Computed values

Within optPBE-vdW, monoclinic AsF6NO2 (No. 12) (at 1 GPa) is found to have a volume of 12.3 Å³/atom.
hexagonal Mn6SnZn (No. 187) was studied in HSE06 hybrid DFT (remark: not the ground state), where its density of states within about 0.2 eV of the Fermi level equals 0.485 states/eV per atom, its spin polarisation near the Fermi level equals -38.60 % and its largest spin moment on one atom equals 3.558 μB.
SmNiO3 (Pm-3m) (started as Pm-3m) was studied in DFT (PBEsol), where its energy of formation equals -2.04 eV/atom.
monoclinic Fe3MnNiPt (No. 6) was studied in DFT (PBEsol), where its mean distance from the Pt site to its 12 nearest neighbours equals 2.581 Å.
Within r2SCAN+D3(BJ), orthorhombic F5I (No. 36) (at 3 GPa) is found to have a volume of 13.8 Å³/atom. Measurements on F5I (C2/c) at ambient pressure find a volume of 15.91 Å³/atom (diffraction).
Within r2SCAN meta-GGA, Ga5N2PSb2 (R3m) is found to have a density of states within about 0.2 eV of the Fermi level of 0.130 states/eV per atom.
orthorhombic Cu2Fe3Ir3 (No. 65) (-2.4% biaxial strain in the (001) plane) was studied in DFT (PBEsol), where its density of states within about 0.2 eV of the Fermi level equals 0.933 states/eV per atom, its spin polarisation near the Fermi level equals 3.77 %, its largest spin moment on one atom equals 2.538 μB, its energy relative to the unstrained cell equals 16.25 meV/atom and its mean in-plane stress, positive in tension equals -9.160 GPa.
Within PET-OMat-S (machine-learned potential), cubic FeIr3 (No. 221) (+0.8% uniaxial strain along [001]) is found to have a volume of 14.0 Å³/atom.
Within r2SCAN meta-GGA, MoTlOCl4 (C2) (+1% uniaxial strain along [001]) is found to have a net moment of 0.14 μB/atom.
Within rVV10, monoclinic C10H10F6IN2P (No. 12) (remark: doubtful) is found to have a mean electron mass of 2.61 m_e.
Ru2Ir9Co (P4/mmm) was studied in PET-OMat-S (machine-learned potential) (remark: without LO-TO splitting), where its top optical phonon equals 220 cm-1.
TiCr2AlC2 (P63/mmc) (-2% uniaxial strain along [0001]) was studied in HISS, where its density of states within about 0.4 eV of the Fermi level equals 0.189 states/eV per atom, its spin polarisation near the Fermi level equals -10.34 % and its largest spin moment on one atom equals 2.291 μB.
cubic MgS (No. 216) was studied in vdW-DF-cx (remark: doubtful: it includes the strain energy of another functional's geometry), where its energy of formation equals -1.54 eV/atom. In the lab, MgS (rock salt, Fm-3m) shows a formation enthalpy of -346 kJ/mol, or -1.79 eV/atom.
Within DFT (PBEsol), Ba2TaPbO6 (P4/mmm) is found to have a density of states within about 0.2 eV of the Fermi level of 0.078 states/eV per atom, a shear modulus (Hill average) of 66.73 GPa, a Young's modulus (Hill average) of 170.7 GPa, an elastic constant C11 of 284.2 GPa, an elastic constant C12 of 74.19 GPa and an elastic constant C13 of 58.51 GPa.
Within DFT (PBEsol), rhombohedral Hg2STe3Zn2 (No. 160) is found to have an energy of formation of -0.25 eV/atom.
tetragonal H5InK2 (No. 123) was studied in vdW-DF3-opt1, where its elastic constant C33 equals 64.35 GPa, its elastic constant C44 equals 10.91 GPa, its Poisson's ratio (Hill average) equals 0.252, its longitudinal speed of sound in a polycrystal equals 3.723 km/s, its transverse speed of sound in a polycrystal equals 2.143 km/s and its elastic Debye temperature equals 275.8 K.
Within HSE06+D3, Zr3PtS8 (P-3m1) is found to have a computed smallest direct gap of 2.036 eV.
tetragonal Au2CaSn7 (No. 139) (+1.5% uniaxial strain along [001]) was studied in DFT (PBEsol), where its volume equals 25.6 Å³/atom.
tetragonal BrI3Na2Sn (No. 107) (at 3 GPa) was studied in HSE06 hybrid DFT, where its volume equals 37.0 Å³/atom.
Within SevenNet-l3i5 (machine-learned potential), Sc4InSeS2 (P2/m) is found to have a volume of 20.3 Å³/atom.
Within PET-OMAD-S (machine-learned potential), tetragonal LaO4V (No. 88) is found to have an elastic constant C11 of 162.8 GPa, an elastic constant C12 of 157.3 GPa, an elastic constant C13 of 81.76 GPa, an elastic constant C33 of 146.1 GPa and an elastic constant C44 of 23.49 GPa.
Within mBEEF, rhombohedral Ag3RhSr4 (No. 166) is found to have an energy of formation of -0.26 eV/atom.
Within DFT (PBEsol), a two-dimensional crystal of B2NSb is found to have an ionization energy of 4.54 eV.
Within DFT (PBEsol), tetragonal Au3Mg4Sb (No. 139) is found to have a volume of 18.7 Å³/atom.
hexagonal Nb3Se2Te4 (No. 187) was studied in r2SCAN+rVV10 (remark: doubtful: two programs disagree under rev-vdW-DF2), where its computed band gap equals 0.00 eV.
Al2O4Zn spinel (No. 227) (+4.5% shear strain between [001] and [110]) was studied in DFT-LDA, where its hole mass (harmonic mean over directions) equals 0.899 m_e.
Within DFT (PBEsol), TiV2Fe (Immm) is found to have a volume of 12.7 Å³/atom.
Within r2SCAN meta-GGA, Bi2InSe4Cl (C2/m) (remark: doubtful: it relaxed to a cell whose proportions differ from the given one's by over 8%; without LO-TO splitting) is found to have a top optical phonon of 196 cm-1.
Within PET-OMat-S (machine-learned potential), trigonal N3TiVZr (No. 156) is found to have a volume of 10.2 Å³/atom.
C4H24Cl2N8NiO8Se4 (P-1) was studied in DFT (PBEsol), where its net moment equals 0.04 μB/atom.
Within r2SCAN meta-GGA, tetragonal S2Si (+1.2% shear strain between [110] and [001]) is found to have a computed band gap of 3.54 eV.
trigonal Se4Te2V2Zr (No. 156) (spins alternating (10-10) planes) was studied in HSE06 hybrid DFT, where its largest spin moment on one atom equals 1.658 μB.